Computed values

Li3BrF2 [I4/mmm] by r2SCAN → cell volume per atom 12.3 Å^3/atom
Pd3LaH4 [Pm-3m] by r2SCAN → cell volume per atom 11.2 Å^3/atom
PtTe [R-3m] by rev-vdW-DF2 → cell volume per atom 24.4 Å^3/atom [experimental value: volume = 22.65 Å³/atom (diffraction)]
ZnAgLiS2 [P2/m] by r²SCAN+rVV10 → cell volume per atom 17.4 Å^3/atom
ScTiReC3 [P-6m2] by r2SCAN → cell volume per atom 10.6 Å^3/atom
Tl3SbO4 [P63] by r2SCAN → cell volume per atom 24.4 Å^3/atom
VP4 [C2/c] by PBEsol → cell volume per atom 15.3 Å^3/atom
Y3Th [Pm-3m] by r2SCAN → cell volume per atom 32.8 Å^3/atom